Calculated properties

## Ru (No. 166)
GFN1-xTB (tight binding) results
cell volume per atom: 14.1 Å^3/atom
lab value: Ru (P63/mmc): volume = 13.57 Å³/atom (diffraction)

## TiVTa2C4 (No. 10)
DFT-HSE06 results
computed bandgap: 0.00 eV

## Ga4AsBi3 (No. 215)
HISS results
cell volume per atom: 28.9 Å^3/atom

## VGe2 (No. 139), +5.4% shear deformation between [001] and [110]
WC results
DOS near E_F (about ±0.2 eV): 0.445 states/eV per atom
mean Fermi speed: 4.662 10⁵ m/s

## TiIrPtNi (No. 47)
PBEsol+DMFT results
maximum long-time d-shell magnetic moment in the paramagnetic phase: 0.184 μ_B
largest equal-time local magnetic moment of any d shell: 1.565 μ_B
ratio of the quasiparticle effective mass to the band mass: 1.334

## CaAuSb (No. 186)
PET-OMat-S (machine-learned potential) results
cell volume per atom: 25.4 Å^3/atom
lab value: CaAuSb (P63/mmc): volume = 23.85 Å³/atom (diffraction)

## LuCoSi (P4/nmm)
PBEsol+DMFT results
maximum long-time d-shell magnetic moment in the paramagnetic phase: 0.160 μ_B
largest equal-time local magnetic moment of any d shell: 1.387 μ_B
ratio of the quasiparticle effective mass to the band mass: 1.148

## ScPt2Pb (No. 225)
rMS-RPBEl results
E_form: -0.65 eV atom⁻¹

## Mg2MoO5 (No. 63)
rMS-RPBEl results
electron effective mass: 1.42 m₀

## cubic ZnS, uniaxial [001] strain of -2%
DFT-r2SCAN results
E_strain: 1.516 meV/atom
uniaxial stress (tension positive): -1.168 GPa

## Mg2AlSn (No. 139)
SCAN+rVV10 results
E_form: -0.09 eV atom⁻¹

## Pt2Cu (C2/c), on the lattice of Al2Cu
HSE12 results
computed bandgap: 0.00 eV

## Ta2W4Mo (No. 166)
rev-vdW-DF2 results
E_form: -0.12 eV atom⁻¹

## In2GaN3 (No. 164)
DFT-PBEsol results
cell volume per atom: 11.5 Å^3/atom

## In3Al2As2P3 (No. 44)
vdW-DF3-opt1 results
cell volume per atom: 24.5 Å^3/atom

## WRu2Ag (No. 63)
HSEsol results
computed bandgap: 0.00 eV

## B2Al4P3As3 (No. 156)
DFT-PBEsol results
θ_D from the mean sound velocity: 470.9 K

## LiH4WNS4 (No. 82)
rVV10 results
cell volume per atom: 16.9 Å^3/atom

## SrAuSb (P-6m2), +0.8% uniaxial strain along [11-20]
BEEF-vdW results
cell volume per atom: 29.8 Å^3/atom
lab value: unstrained SrAuSb (P63/mmc): volume = 27.40 Å³/atom (diffraction)

## Ga2GeSe (No. 122), at p = 4 GPa
DFT-PBEsol results
cell volume per atom: 22.2 Å^3/atom

## 2H-WSe2, uniaxial [11-20] strain of -0.5%
MACE-MPA-0+D3(BJ) (machine-learned potential) results
E_strain: 0.301 meV/atom
uniaxial stress (tension positive): -0.948 GPa

## RbLiGa2S4 (I-4), +3% biaxial strain in the (100) plane, other dimensions held
DFT (LDA) results
computed lowest direct band-gap energy E_dir: 2.123 eV

## Ba2GaVO6 (No. 225), keeping the Ba2GaTaO6 lattice
DFT (LDA) results
computed lowest direct band-gap energy E_dir: 1.503 eV

## IrWO4 (No. 109)
DFT-PBEsol results
remark: doubtful: the cell and its end members may not have kept one structure
excess enthalpy over a mechanical mixture of P42/mnm IrO2 and P42/mnm WO2: 29.68 meV/atom

## ZnCdO2 (P4/mmm), +3.6% uniaxial strain along [001]
PBEsol+U results
remark: without LO-TO splitting
maximum zone-center phonon frequency (no LO-TO splitting): 465 cm⁻¹

## IrPt2Ni (No. 47)
DFT-HSE06 results
computed bandgap: 0.00 eV

## MgLa (No. 129)
revTPSS results
DOS near E_F (about ±0.2 eV): 1.157 states/eV per atom

## Ga2Al3N5 (No. 160)
r2SCAN+D3(BJ)-ATM results
computed bandgap: 3.39 eV
lab value: Ga2Al3N5 (alloy, P63mc): band gap = 5.0 eV (film, 10 K, band-edge photoluminescence peak)

## Ni2AuPb (No. 123)
DFT-HSE06 results
cell volume per atom: 15.2 Å^3/atom

## CaLaPdAu (No. 216)
DFT-r2SCAN results
cell volume per atom: 24.2 Å^3/atom

## NaCuZnSnSe4 (No. 82)
PET-MAD-S 1.6 (machine-learned potential) results
shear modulus (VRH average): 13.15 GPa
E_Hill: 36.05 GPa
elastic stiffness coefficient c11: 58.11 GPa
elastic stiffness coefficient c12: 40.56 GPa
elastic stiffness coefficient c13: 41.24 GPa
elastic stiffness coefficient c33: 56.12 GPa

## Ba2AuAs (No. 160)
mTASK results
computed lowest direct band-gap energy E_dir: 1.941 eV